PBE+D3(BJ) run on HgZnS2 in P63mc finished: electron effective mass = 0.08 electron masses
DFT-r2SCAN run on CsCl-type TlBr in Pm-3m finished: bulk modulus = 24 GPa; vs experimental value: bulk modulus = 22.25 GPa (CsCl type, single crystal, 298 K, adiabatic, ultrasonic pulse)
DFT-PBEsol run on elemental silver (Ag) in No. 225, -1% uniaxial strain along [001] finished: calculated band gap = 0.00 eV; vs experimental value: unstrained Ag (Fm-3m): band gap = 0 eV (a metal, no gap)
PW91 run on 3C-gallium(III) phosphide, +1% biaxial strain in the (110) plane finished: volume = 21.5 Å³ per atom; vs experimental value: unstrained GaP (F-43m): volume = 20.24 Å³/atom (diffraction)
PET-OMat-S (machine-learned potential) run on CoCaCr4O8 in No. 216 (remark: not the ground state) finished: shear modulus (Hill average) = 54.94 GPa, Young's modulus (Hill average) = 147.5 GPa, elastic constant C11 = 205.8 GPa, elastic constant C12 = 130.7 GPa, elastic constant C44 = 70.90 GPa, Poisson's ratio (Hill average) = 0.342
DFT-PBE run on cadmium(II) fluoride (CdF2) in No. 136, -2.4% biaxial strain in the (001) plane finished: energy relative to the unstrained cell = 5.204 meV/atom, mean in-plane stress, positive in tension = -2.091 GPa
PBE0 run on cubic zinc telluride finished: calculated band gap = 2.61 eV; vs experimental value: band gap = 2.26 eV
DFT-PBE run on TaSiCSn in No. 25, at 7.5 GPa finished: volume = 16.1 Å³ per atom
MACE-MPA-0 (machine-learned potential) run on WMoN2 in No. 9, -3% biaxial strain in the (001) plane (remark: doubtful) finished: energy relative to the unstrained cell = 59.30 meV/atom, mean in-plane stress, positive in tension = -34.32 GPa
LDA (VWN) run on beta-strontium disilicide, +1.5% biaxial strain in the (001) plane finished: density of states within about 0.2 eV of the Fermi level = 0.293 states/eV per atom
DFT-PBEsol run on AuAg in No. 123 finished: bulk modulus = 147 GPa
DFT-PBEsol run on anti-CdCl2-type cesium monoxide, -1.5% biaxial strain in the (0001) plane finished: lowest optical phonon at the zone centre (negative if imaginary) = 50.81 cm⁻¹
GFN1-xTB (tight binding) run on InGaPAs in P3m1, -2.4% biaxial strain in the (0001) plane (remark: without LO-TO splitting) finished: highest zone-center phonon = 336 cm⁻¹
DFT-PBEsol run on AlSnTe2 in No. 123 finished: calculated band gap = 0.00 eV
DFT (LDA) run on SnCdO2 in No. 36 (remark: doubtful: it includes the strain energy of another functional's geometry) finished: formation energy = -1.32 eV per atom
PET-OMat-S (machine-learned potential) run on LiSbTe2 in No. 123 finished: volume = 28.6 Å³ per atom
r2SCAN+rVV10 run on HfSSe, isolated sheet, +2% biaxial strain in its plane (remark: doubtful) finished: electron affinity = 4.93 eV
rVV10 run on GaScBN3 in No. 38 finished: hole mass (harmonic mean over directions) = 3.214 m_e
DFT-PBE run on NiHI in P63/mmc (remark: doubtful) finished: density of states within about 0.2 eV of the Fermi level = 0.457 states/eV per atom
PBE+D3(BJ) run on Li4SrS2Br2 in No. 123 finished: volume = 22.7 Å³ per atom
DFT-PBEsol run on TiVO4 in No. 65, -1% uniaxial strain along [001] finished: magnetic moment = 0.17 μB per atom
DFT-PBEsol run on HfZr2MoN4 in No. 12 finished: formation energy = -1.61 eV per atom
GFN1-xTB (tight binding) run on SnSi6C7 in No. 160, +1% biaxial strain in the (11-20) plane finished: calculated smallest direct gap = 2.557 eV
DFT-PBEsol run on NaMgHBr2 in No. 47 finished: formation energy = -1.14 eV per atom
DFT-PBEsol run on WMoO6 in No. 103 finished: lattice constant a = 5.200 Å, lattice constant c = 7.974 Å, density = 5.789 g/cm³, mean distance to the nearest neighbour = 1.812 Å, shortest distance from O to its first shell of neighbours = 1.713 Å, longest distance from O to its first shell of neighbours = 1.896 Å
RPBE run on rock-salt hafnium monocarbide, -2.4% biaxial strain in the (001) plane (remark: without LO-TO splitting) finished: highest zone-center phonon = 495 cm⁻¹
PBEsol+D3(BJ) run on Ga2SbAs3 in No. 44 finished: density of states within about 0.2 eV of the Fermi level = 0.204 states/eV per atom
PET-MAD-S 1.6 (machine-learned potential) run on Mo3IrCuAl3 in No. 156 finished: formation energy = -0.16 eV per atom
PET-MAD-S 1.6 (machine-learned potential) run on In2GaTe2Se in No. 71, +3% uniaxial strain along [010], other dimensions held finished: energy relative to the unstrained cell = 5.330 meV/atom, uniaxial stress, positive in tension = 2.005 GPa
DFT-PBE run on MgHg3Ge2Se8 in No. 5, +1.6% biaxial strain in the (001) plane finished: hole mass (harmonic mean over directions) = 0.244 m_e, energy relative to the unstrained cell = 2.487 meV/atom, mean in-plane stress, positive in tension = 0.928 GPa
PBEsol+D3(BJ) run on KZn4As3 in P4/mmm finished: calculated band gap = 0.00 eV
PBE0@PBE run on cubic lanthanum aluminum oxide in No. 221 finished: calculated band gap = 5.80 eV; vs experimental value: LaAlO3 (perovskite, R-3c): band gap = 5.6 eV